DFT results

| compound | symmetry | functional | Reuss bulk modulus K_R at room temperature (r2SCAN) [GPa] | measured |
|---|---|---|---|---|
| orthorhombic Zr₃OsB₄ | Pmmm, No. 47 | r2SCAN, Reuss's bound at 300 K | 228.2 | - |
| tetragonal ScHg₂Sn | P4/mmm, No. 123 | r2SCAN+rVV10, Reuss's bound at 300 K | 68.9 | - |
| rhombohedral HfN (hafnium mononitride) | R3̄m, No. 166 | r2SCAN, Reuss's bound at 300 K | 266.3 | HfN (Fm-3m): bulk modulus = 260 GPa |
| La2MoO6 | P-3 | r2SCAN, Reuss's bound at 300 K | 125.7 | - |
| Co2Ni4Si3 | Pnma | r2SCAN, Reuss's bound at 300 K | 201.2 | - |
| Be2Al6O11 | P-1 | r2SCAN, Reuss's bound at 300 K | 216.5 | - |
| TiMo3B8 | P21/m | r2SCAN, Reuss's bound at 300 K | 289.0 | - |
| BeB2O4 | Cc | r2SCAN, Reuss's bound at 300 K | 240.1 | - |
| trigonal KAsTeO₆ | P312, No. 149 | r2SCAN+rVV10, Reuss's bound at 300 K | 48.0 | - |